OFR2 run on Ti2VPtN [P4/mmm], -0.5% biaxial strain in the (110) plane finished: volume = 13 Å³/atom
r²SCAN run on Cu2CdSiSe2Te2 [Fmm2, No. 42] finished: volume = 25 Å³/atom
PET-OMAD-S (machine-learned potential) run on RhMoO5 [Amm2, No. 38], at 2 GPa finished: volume = 13 Å³/atom
MACE-MPA-0 (machine-learned potential) run on PbGe3SSe3 [Cm, No. 8] finished: volume = 25 Å³/atom
r2SCAN+rVV10 run on TiMnTe4 [P-3m1] finished: volume = 27 Å³/atom
PET-OMat-S (machine-learned potential) run on MnFePd2Ni4 [P4/mmm, No. 123], -0.5% biaxial strain in the (001) plane finished: volume = 12 Å³/atom
MACE-MPA-0 (machine-learned potential) run on Sr2Pd3Ag4 [Fmmm, No. 69] finished: volume = 21 Å³/atom
r²SCAN run on SrCd2Sb2 [P-3m1, No. 164] finished: volume = 31 Å³/atom; vs experiment: volume 30.04 Å³/atom (diffraction)
HISS run on FePdNi [P-6m2] finished: volume = 13 Å³/atom
r²SCAN run on Ti4AuC2As [P-6m2], +4.5% uniaxial strain along [11-20] finished: volume = 14 Å³/atom
r²SCAN run on In3NAsSb [Cm], Cm order with 56% unlike pairs finished: volume = 25 Å³/atom
HSE03+SOC run on Ti3W5 [Im-3m, No. 229] finished: volume = 16 Å³/atom
PBEsol run on Pd3Si4 [R-3m, No. 166], -2.4% biaxial strain in the (0001) plane finished: volume = 15 Å³/atom
PET-OMAD-S (machine-learned potential) run on HfTiNbSn [P4mm, No. 99] finished: volume = 19 Å³/atom
r2SCAN+rVV10 run on orthorhombic germanium(II) selenide, +3% biaxial strain in the (001) plane finished: volume = 24 Å³/atom; vs experiment: unstrained GeSe (Pnma): volume 22.57 Å³/atom (diffraction)
r²SCAN run on Ge3Si [P21/m], -1% biaxial strain in the (001) plane finished: volume = 22 Å³/atom
r2SCAN+SOC run on InI [Fm-3m] finished: volume = 42 Å³/atom; vs experiment: InI (Cmcm): volume 37.20 Å³/atom (diffraction)
PBEsol run on Ta6WMo [I4/mmm], +1% biaxial strain in the (110) plane finished: volume = 17 Å³/atom
rVV10 run on PdTeSe [P-3m1] finished: volume = 24 Å³/atom
LDA run on VMnCoPt [Pmmm, No. 47] finished: volume = 12 Å³/atom
PBEsol run on Ru7Pt [Fmm2, No. 42], +1% uniaxial strain along [010] finished: volume = 14 Å³/atom
GFN1-xTB (tight binding) run on In4NPAs2 [P3m1], at 1 GPa finished: volume = 24 Å³/atom
PBEsol run on RuFe2ZnC [P4/mmm, No. 123], at 15 GPa finished: volume = 11 Å³/atom
r²SCAN run on BeZnGe2N4 [Aem2, No. 39] finished: volume = 10 Å³/atom
LDA+U run on RbCoO2 [P63/mmc, No. 194] finished: volume = 11 Å³/atom
r2SCAN+D3(BJ) run on TeAs2 [P-3m1, No. 164] finished: volume = 25 Å³/atom
vdW-DF3-opt1 run on Pt2Al3 [P-3m1, No. 164] finished: volume = 16 Å³/atom
r²SCAN run on Ag2CdSnTe4 [I-42m], -1% uniaxial strain along [001] finished: volume = 34 Å³/atom
PET-MAD-S 1.6 (machine-learned potential) run on ordered CaMgSi0.75Ge0.25 [I4mm, No. 107], +0.5% biaxial strain in the (001) plane finished: volume = 24 Å³/atom
HSE06 run on AgPd2Zn [Fm-3m, No. 225], started as Fm-3m finished: volume = 15 Å³/atom
MACE-MPA-0 (machine-learned potential) run on SrHgF4 [Cmcm] finished: volume = 19 Å³/atom
optB88-vdW run on tantalum(IV) telluride [Pa-3, No. 205] finished: volume = 27 Å³/atom; vs experiment: TaTe2 (C2/m): volume 26.32 Å³/atom (diffraction)